Calculated properties

HfTa3O6 [R-3] | r²SCAN | bulk modulus: 158 GPa
Li2CaTa2O7 [I4/mmm] | r²SCAN+rVV10 | bulk modulus: 123 GPa
Cs2GeN2 [C2/m], NSP calculation | r²SCAN+rVV10 | bulk modulus: 32 GPa
K2NaBi [P63/mmc] | r²SCAN+rVV10 | bulk modulus: 15 GPa
TbAuBi [P63mc] | r²SCAN | bulk modulus: 64 GPa
Nb4C3 [Pm-3m] | r²SCAN | bulk modulus: 279 GPa
Ba2Ge [Pnma] | r²SCAN+rVV10 | bulk modulus: 25 GPa
anti-CdCl2-type Cs2O | r²SCAN+rVV10 | bulk modulus: 15 GPa
Mg3BeB5 [P-62m] | GGA-PBE | bulk modulus: 126 GPa
Ti4MoBeTe2 [I4/mcm] | r²SCAN | bulk modulus: 139 GPa
Eu2IBrF2 [Pmma] | r²SCAN+rVV10 | bulk modulus: 25 GPa
Gd3Pt4Se [P4/mmm] | r²SCAN | bulk modulus: 115 GPa
TlSnSbSe3 [P3m1] | r²SCAN+rVV10 | bulk modulus: 44 GPa
Mg2Ti2C [P-3m1], NSP calculation | r²SCAN | bulk modulus: 84 GPa
Mg2Pt2Sn [P4/mbm] | r²SCAN | bulk modulus: 110 GPa
Ca2EuSbO6 [R3] | r²SCAN | bulk modulus: 116 GPa
YPt2B [P6222] | GGA-PBE | bulk modulus: 160 GPa
TaNi2Zn [Fm-3m] | r²SCAN | bulk modulus: 209 GPa
Fe2RhPd [I4/mmm] | r²SCAN | bulk modulus: 191 GPa
Mn2H [P-3m1] | GGA-PBE | bulk modulus: 275 GPa
MgBe4S5 [I-4] | r²SCAN | bulk modulus: 88 GPa
RhPtBi4 [C2/m], NSP calculation | r²SCAN | bulk modulus: 41 GPa
YU2S2 [P-3m1] | r²SCAN | bulk modulus: 108 GPa
C15 GdMn2 | r²SCAN+rVV10 | bulk modulus: 54 GPa
LiAl2RuO6 [R3] | r²SCAN | bulk modulus: 191 GPa
calcite-type VBO3 | r²SCAN+U | bulk modulus: 204 GPa
MnCu4Sn [F-43m] | r²SCAN | bulk modulus: 127 GPa
CaMg2 [P6/mmm], NSP calculation | GGA-PBE | bulk modulus: 27 GPa; vs observed: CaMg2 (P63/mmc): bulk modulus 31.5 GPa (single crystal, Hill average of measured single-crystal elastic constants)
RbBiMgPdO6 [P6322] | r²SCAN+rVV10 | bulk modulus: 54 GPa
Ba2YNbO6 [Fm-3m] | r²SCAN | bulk modulus: 148 GPa
LiEuF3 [Pm-3m] | r²SCAN | bulk modulus: 90 GPa
LaAgAu [P-62m] | r²SCAN | bulk modulus: 79 GPa